DFT results

We ran the study of a defect (r2SCAN, against HSE06's band edges) on H_i in AlInO3 in P6_3/mmc, no. 194 and found that its defect formation energy for a midgap Fermi level, minimized over the allowed atomic chemical potentials is 0.67 eV.
We ran the study of a defect (r2SCAN+rVV10, against HSE06's band edges) on Cu_i in CdHgTeS in R3m, no. 160 and found that its defect formation energy for a midgap Fermi level, minimized over the allowed atomic chemical potentials is 0.61 eV and its interstitial E_f at EF = Eg/2 (elemental chemical potential) is 0.61 eV.
When the (0001) surface of YGa3 in P63/mmc is calculated with r2SCAN+rVV10, the electron work function is 4.00 eV.
When Na2GeS3 in P2_1/c, no. 14 is calculated with r2SCAN+rVV10, the shear modulus is 13 GPa and the E-modulus is 33 GPa.
We ran r2SCAN+rVV10 on HgMg2Se3 in Cmc2_1, no. 36 and found that its D_calc is 4.99 g/cm³, its formation energy with respect to competing phases is 32 meV/atom and its cohesive energy is 3.11 eV/atom.
We ran r2SCAN meta-GGA on Ge3As2P in C2/m and found that its calculated direct band gap is 1.21 eV.
When In7Bi8LuO24 in P1, no. 1 is calculated with r2SCANh, the calculated fundamental gap including spin–orbit effects is 3.75 eV, the D_calc is 8.91 g/cm³ and the formation energy with respect to competing phases is 35 meV/atom.
When the (111) surface of LuAgSb2 in P4/nmm is calculated with r2SCAN meta-GGA, the surface energy σ is 0.71 J/m².
When SrSnS3 in Pnma is calculated with a search for surface states (r2SCAN+rVV10) (remark: may differ on a face or cut of like energy), the calculated in-gap extent of unoccupied surface states below the bulk CBM is 0.00 eV, the calculated energy by which filled surface states extend into the bandgap is 0.33 eV and the calculated portion of the bandgap spanned by surface states is 0.33 eV.
When the (110) surface of Mg2FeIr5B2 in P4/mbm is calculated with r2SCAN meta-GGA (remark: on (110), with the saddle 0.93 eV below the gas), the activation barrier Ea for dissociative adsorption of H2O(g) calculated with the r2SCAN functional is 0.00 eV.
We ran r2SCAN meta-GGA on the (201) surface of RuNbO4 in C2/m and found that its surface energy σ is 0.94 J/m².
We ran r2SCAN+rVV10 on V_Te^{0} in Bi2W3O16Te2 in C2/c, no. 15 (Te-rich limit) and found that its formation energy E_f is 5.22 eV.
When Sn2Ba3 in R-3, no. 148 is calculated with r2SCAN+rVV10, the incompressibility is 21 GPa.
When a (110) slab of AlMgCa in Imma, no. 74 is calculated with r2SCAN meta-GGA, the surface energy σ is 0.85 J/m².
When CaH2P2O7 in C2/c, no. 15 is calculated with r2SCAN meta-GGA, the calculated band gap Eg is 6.53 eV.
We ran r2SCAN meta-GGA on monoclinic BaIrO3 in C2/m and found that its formation enthalpy is -1.81 eV/atom.
When Hf4SrN6 in Cmcm, no. 63 is calculated with r2SCAN meta-GGA, the average volume per atom is 13.1 Å3/atom.
When a (10-12) slab of In3CuSc5 in P6_3/mcm, no. 193 is calculated with r2SCAN+rVV10, the surface energy σ is 1.41 J/m².
We ran rev-vdW-DF2 on Al2Bi2Te5 in P-3m1, no. 164 and found that its D_calc is 6.87 g/cm³, its formation energy with respect to competing phases is 118 meV/atom and its DOS at EF is 0.44 per eV per atom.
When MgZnSnO4 in P4122 is calculated with r2SCAN+rVV10, the incompressibility is 160 GPa.
When Y4RhAl in F-43m is calculated with r2SCAN meta-GGA, the shear modulus is 32 GPa and the E-modulus is 83 GPa.
We ran r2SCAN meta-GGA on Pb at infinite dilution in FeSi-type CoSi and found that its heat of solution of lead on the silicon sublattice is 3.70 eV, its solution energy of Pb on the Si site at saturation is 3.70 eV and its relaxation volume of Pb on the Si site is 13.3 Å^3.
We ran r2SCAN meta-GGA on CuDySi in P6_3/mmc, no. 194 and found that its D_calc is 7.64 g/cm³, its formation energy with respect to competing phases is -67 meV/atom and its DOS at EF is 0.37 per eV per atom.
In the lab, CdAg4Ge2S7 (Cc) shows a volume of 22.37 Å³/atom (diffraction). We ran r2SCAN+rVV10 on CdAg4Ge2S7 in Cc, no. 9 and found that its average volume per atom is 22.2 Å3/atom.
We ran r2SCAN+rVV10 on the (0001) surface of Zr5Sn3O in P63/mcm and found that its surface energy σ is 1.64 J/m².
When PdTl2Br4 in P4/mmm, no. 123 is calculated with r2SCAN+rVV10, the incompressibility is 18 GPa.
We ran r2SCAN meta-GGA on the (10-1) surface of Sc6Se2S3 in C2/m and found that its electron work function is 2.90 eV.
When Ir2Fe3 in C2/m, no. 12 is calculated with r2SCAN meta-GGA, the calculated band gap Eg is 0.00 eV.
When GaPdY2 in P2_1/m, no. 11 is calculated with r2SCAN meta-GGA, the shear modulus is 24 GPa and the E-modulus is 66 GPa.
We ran GGA-PBEsol on a (114) slab of Ru2ZrY in P4/mmm, no. 123 and found that its surface energy σ is 2.22 J/m².
In the lab, La2O3 (Ia-3) shows a volume of 18.62 Å³/atom (diffraction). We ran r2SCAN+rVV10 on cubic La2O3 in Ia-3, no. 206 and found that its average volume per atom is 18.2 Å3/atom.
When a (10-14) slab of Cu4SrAs2 in R-3m, no. 166 is calculated with r2SCAN meta-GGA, the r²SCAN ΔE_ads(H) is -0.32 eV, the E_ads of CH3 (r2SCAN) is 0.64 eV and the ΔE(H*) − ΔE(CH3*) computed with r2SCAN is -0.96 eV.